- MoO3 in #14: DFT-HSE06 computed band gap 3.22 eV [measured: MoO3 (Pnma): band gap 2.8 eV (powder, diffuse reflectance)]
- IO6Rb2Y in #225: DFT-PBE computed band gap 1.83 eV
- Bi2Li4Sr in #166: DFT-HSE06 computed band gap 0.99 eV
- MgO5Sr2Zr in #46: DFT-HSE06 computed band gap 4.85 eV
- Br3Cs4RaSb in #160: r²SCAN+rVV10 computed band gap 0.78 eV
- KNaF2 in Fd-3m: DFT-HSE06 computed band gap 8.43 eV
- BeCO3 in #40: PBE0 computed band gap 8.86 eV
- CuFeSTe in #24: DFT-r2SCAN computed band gap 0.10 eV